Calculated properties

PET-OMAD-S (machine-learned potential) run on ordered Mg0.2Zn0.8S (R3m, rhombohedral) finished: average volume per atom = 19.9 Å3/atom
PET-OMat-S (machine-learned potential) run on Co2Cu3Ni3 (P-4m2, tetragonal) finished: average volume per atom = 11.2 Å3/atom
PBEsol run on Ni6PtRu (Pmm2, orthorhombic) finished: average volume per atom = 11.4 Å3/atom
PBE run on Cu6SbSn (Pmm2, orthorhombic), +3% [001] uniaxial strain finished: average volume per atom = 15.0 Å3/atom
PBE run on rutile germania, +1.5% [110] uniaxial strain finished: average volume per atom = 9.9 Å3/atom [expt.: unstrained GeO2 (P42/mnm): volume = 9.22 Å³/atom (diffraction)]
GFN1-xTB (tight binding) run on AuCu6 (R-3m, rhombohedral), -1.5% [0001] uniaxial strain finished: average volume per atom = 14.9 Å3/atom
PBEsol run on GeS8Sb2Sc2Sn (C222, orthorhombic), +4.5% equibiaxial strain in (001) finished: average volume per atom = 23.2 Å3/atom
PET-OMat-S (machine-learned potential) run on C2ScTa (P63/mmc, hexagonal), +1% equibiaxial strain in (11-20) finished: average volume per atom = 12.0 Å3/atom